{"formula": "Mg1 O4 S1", "sg": "I4̄, tetragonal", "case": "uniaxial strain ε = -0.5% along [001]", "xc": "HSE06 hybrid DFT", "cell volume per atom [Å3/atom]": 17.6, "experiment": "unstrained Mg1 O4 S1 (Pnma): volume = 11.30 Å³/atom (4 K, diffraction)"}
{"formula": "I1 La1 N2 Th1", "sg": "P2₁/m, monoclinic", "case": "pressure: 2 GPa", "xc": "HSE06 hybrid DFT", "cell volume per atom [Å3/atom]": 25.0}